{"formula": "Sr2PdPtH8", "sg": "C2/m", "xc": "r2SCAN+D3(BJ)", "CBM effective mass [m_0]": 0.32}
{"formula": "Y2RhNi", "sg": "P4/mmm", "xc": "PBEsol", "remark": "doubtful", "density of states N(E) averaged over approximately E_F ± 0.2 eV [states/eV per atom]": 0.530}
{"formula": "TlInMo2O8", "sg": "P-3m1", "xc": "PBEsol", "mean atomic volume [Å3/atom]": 18.3}
{"formula": "LiZnPO4", "sg": "I-4", "case": "-1% uniaxial strain along [100]", "xc": "MACE-MPA-0 (machine-learned potential)", "strain energy [meV atom⁻¹]": 0.230, "uniaxial stress σ (positive in tension) [GPa]": -0.580}
{"formula": "K2CdSnS4", "sg": "I-42m", "xc": "r2SCAN", "static dielectric constant κ": 8.5}
{"formula": "Lu4N2TeSSe", "sg": "Cm", "xc": "r2SCAN", "mean atomic volume [Å3/atom]": 21.8}
{"formula": "TaNbBi2", "sg": "Pmm2", "case": "+2% biaxial strain in the (010) plane", "xc": "PET-MAD-S 1.6 (machine-learned potential)", "remark": "without LO-TO splitting", "maximum zone-center phonon frequency (no LO-TO splitting) [cm-1]": 221}
{"formula": "HgHfPd", "sg": "P4/nmm", "xc": "rMS-RPBEl", "density of states N(E) averaged over approximately E_F ± 0.2 eV [states/eV per atom]": 0.506}
{"formula": "BaSr3ZnAu", "sg": "Pmm2", "xc": "MACE-MPA-0 (machine-learned potential)", "Θ_D (elastic) [K]": 123.9}
{"formula": "rhombohedral Se", "sg": "R-3", "case": "at 2 GPa", "xc": "vdW-DF3-opt2", "lowest Γ-point phonon frequency excluding acoustic modes (imaginary reported as negative) [cm-1]": 95.45}
{"formula": "LiTiPdIn", "sg": "F-43m", "xc": "PBE0", "calculated band gap [eV]": 1.45}
{"formula": "Ba2AuAlO4", "sg": "P4/mmm", "xc": "MACE-MPA-0 (machine-learned potential)", "Hill-averaged shear modulus G_H [GPa]": 41.34, "VRH-averaged elastic modulus E [GPa]": 108.0, "elastic stiffness constant C11 [GPa]": 142.2, "elastic stiffness constant C12 [GPa]": 79.24, "elastic stiffness constant C13 [GPa]": 64.58, "elastic stiffness constant C33 [GPa]": 133.9}
{"formula": "Pt3CdAg", "sg": "P2/m", "xc": "PBEsol", "longitudinal sound velocity v_l (polycrystalline) [km s⁻¹]": 4.125, "polycrystalline transverse sound velocity [km s⁻¹]": 1.914, "Θ_D (elastic) [K]": 255.6}
{"formula": "Ba2Pd3Ga", "sg": "Pmm2", "xc": "BEEF-vdW", "mean atomic volume [Å3/atom]": 27.6}
{"formula": "Ta3Au", "sg": "P4/mmm", "lab value": "Ta3Au (Pm-3n): volume = 17.78 Å³/atom (diffraction)", "xc": "LDA", "mean atomic volume [Å3/atom]": 17.0}
{"formula": "ordered CdS0.5Te0.5", "sg": "Pmn2_1", "xc": "r2SCAN", "remark": "without LO-TO splitting", "maximum zone-center phonon frequency (no LO-TO splitting) [cm-1]": 267}
{"formula": "NaYIn2Br6", "sg": "R3", "case": "+1.8% shear strain between [0001] and [11-20]", "xc": "r2SCAN+rVV10+SOC", "strain energy [meV atom⁻¹]": 0.242, "shear stress component [GPa]": 0.133}
{"formula": "ScAgAl", "sg": "Amm2", "xc": "r2SCAN", "remark": "doubtful: the cell's symmetry or starting geometry may have kept it from a lower structure", "ΔE_f [eV atom⁻¹]": -0.40}
{"formula": "BaCaAsF", "sg": "P4/nmm", "xc": "PBEsol", "ΔE_f [eV atom⁻¹]": -2.13}
{"formula": "Ca2S3O3", "sg": "C2", "xc": "LDA", "mean atomic volume [Å3/atom]": 16.3}
{"formula": "Cu3Sn", "sg": "I4/mmm", "lab value": "Cu3Sn (Cmcm): volume = 14.28 Å³/atom (293 K, diffraction)", "xc": "r2SCAN+rVV10", "mean atomic volume [Å3/atom]": 13.8}
{"formula": "RaAu2Cl6", "sg": "Immm", "xc": "r2SCAN", "lowest Γ-point phonon frequency excluding acoustic modes (imaginary reported as negative) [cm-1]": 10.91}
{"formula": "FeSi-type PtAl", "xc": "PBEsol", "density of states N(E) averaged over approximately E_F ± 0.2 eV [states/eV per atom]": 0.210}
{"formula": "NaLi5Br2I4", "sg": "Cmmm", "xc": "PBEsol", "Θ_D (elastic) [K]": 210.6}